Calculated properties

When a Sc5AlN6(010) slab (space group Cmmm) (6.6 Å slab) is calculated with HSE06, the theoretical band gap is 1.62 eV.

When shortite Na2Ca2C3O9 is calculated with DD-RSH-CAM, the theoretical width of the largest electronic gap close to EF is 9.580 eV and the theoretical E_LUMO − E_HOMO is 9.580 eV. As measured, Na2Ca2C3O9 (Amm2) has an optical gap of 6.05 eV (powder, UV cutoff edge in diffuse reflectance).

When neutral germanium on the aluminum site in Co2Al2Ge (space group P-3m1) (30-atom cell, chemical potentials of the pure elements) is calculated with HSE06 (remark: doubtful: it includes the strain energy of another functional's geometry), the ΔEf is 0.19 eV.

When VPd2Au (space group R3m) is calculated with PBEsol, the mean atomic volume is 14.8 A^3/atom.

We ran r²SCAN+SOC on a neutral H interstitial in TaNbMoAl9 (space group Fmm2) (36-atom cell, from the pure elements) (remark: doubtful: it includes the strain energy of another functional's geometry) and found that its ΔEf is 1.16 eV.

We ran PET-OMAD-S (machine-learned potential) on sulfur on the selenium site in KAg3ZrSe4 (space group P-43m) (1 in every 16 substituted) and found that its ΔE_sub is -0.27 eV.

When neutral fluorine at an interstitial site in ordered Cd0.5Hg0.25Zn0.25S (space group P1) (32-atom cell, chemical potentials of the pure elements) is calculated with HSE06 (remark: doubtful: it includes the strain energy of another functional's geometry), the ΔEf is -0.82 eV.

When a neutral silicon monovacancy in CaGa2SiN4 (space group I-42m) (cell size N_atoms = 32) is calculated with r²SCAN+rVV10, the total magnetization of the cell is 4 Bohr magnetons and the largest local magnetic moment (spin contribution) is 0.711 Bohr magnetons.

When a V8Au(100) slab (space group I4/mmm) (17.7 Å slab) is calculated with PBEsol (remark: doubtful: a missing or small moment may come from starting with too little spin, or none), the N(E) within ~0.2 eV of EF is 1.197 states/eV per atom.

When a Cu2HgGeS3Se(010) slab (space group Cm) (11.7 Å slab) is calculated with HISS, the theoretical band gap is 2.08 eV.

We ran PBEsol on the (100) surface of LaPt2ZnSi (space group P4/nmm) (6.3 Å film) and found that its work function is 3.84 eV.

We ran PBEsol on a CdCo2F6(10-10) slab (space group P-31m) (13.4 Å slab) and found that its largest local magnetic moment (spin contribution) is 2.629 Bohr magnetons.

When a Co2NiCu(100) slab (space group I-4m2) (3.5 Å slab) is calculated with PBEsol, the average distance from each atom to its closest neighbor is 2.327 angstrom, the film thickness (nucleus to nucleus) is 2.338 angstrom and the separation of the closest pair of atoms is 2.283 angstrom.

When In3AlGa3P2As5 (space group Cm) is calculated with HSE06, the formation energy per atom is -0.43 eV atom⁻¹.

We ran r²SCAN+SOC on the (11-20) surface of TaW3N4 (space group P-6m2) (4.3 Å film) and found that its work function is 4.16 eV.

We ran rVV10 on a sheet of Sr2ZnO2I2 (space group I4/mmm) (1L nanosheet) and found that its cleaving energy is 0.32 J/m^2.